At the DFT (r2SCAN) level, α-PbO2-type GeO2 (-1.5% biaxial strain in the (001) plane) shows a volume of 9 Å³/atom. When unstrained GeO2 (P42/mnm) is measured, the volume is 9.20 Å³/atom (diffraction). According to PET-OMat-S (machine-learned potential), MgSc2SiO6 in R-3 has a shear modulus (Hill average) of 86.80 GPa, a Young's modulus (Hill average) of 215.7 GPa, an elastic constant C11 of 317.6 GPa, an elastic constant C12 of 121.5 GPa, an elastic constant C13 of 45.89 GPa and an elastic constant C33 of 231.1 GPa. At the PBEsol+SOC level, intermetallic TiCuAl2 in P4mm shows a density of states within about 0.2 eV of the Fermi level of 0.675 states/eV per atom and a mean Fermi velocity of 3.726 10⁵ m/s. At the rVV10 level, hafnium niobium tin sulfide (HfNbSnS6) in R3 shows an energy of formation of -1.1 eV/atom. According to EAM (force field), intermetallic PtAgCu in P3m1 (remark: without LO-TO splitting) has a top optical phonon of 207 cm-1. According to DFT (LDA), titanium zinc germanide (Ti2ZnGe) in P4/mmm has a lowest optical phonon at the zone centre (negative if imaginary) of 153.7 cm⁻¹. According to DFT (r2SCAN), titanium platinum silicide (Ti2PtSi2) in P4/mbm has a volume of 15 Å³/atom. According to DFT (r2SCAN), tantalum zirconium vanadium nitride (Ta2ZrVN4) in P4mm (remark: not the ground state; doubtful) has an energy of formation of -1.2 eV/atom. At the HSEsol level, calcium vanadium oxide (CaVO2) in R-3m (remark: not the ground state) shows a theoretical band gap of 1.5 eV. According to r2SCAN+SOC, intermetallic PdPt5Ag2 in Immm has a theoretical band gap of 0.0 eV. According to hybrid DFT (HSE06), anti-CdCl2-type Y2C (+3% shear strain between [11-20] and [1-100]) has a lowest optical phonon at the zone centre (negative if imaginary) of 127.0 cm⁻¹. According to hybrid DFT (HSE06), SrMoF6 in I4/m (-2% uniaxial strain along [110]) has a net moment of 0.2 μB/atom. At the r2SCAN+rVV10 level, lead phosphide (PbP) in P-3m1 shows a theoretical band gap of 0.0 eV. At the PET-MAD-S 1.6 (machine-learned potential) level, intermetallic AgZn4 in C2/m shows a bulk modulus of 84 GPa. According to r2SCAN+SOC, intermetallic MoAl4 in I4/m has a density of states within about 0.2 eV of the Fermi level of 0.478 states/eV per atom. According to PBE0, Cd2Mg4S5Se in R3m has a bulk modulus of 58 GPa.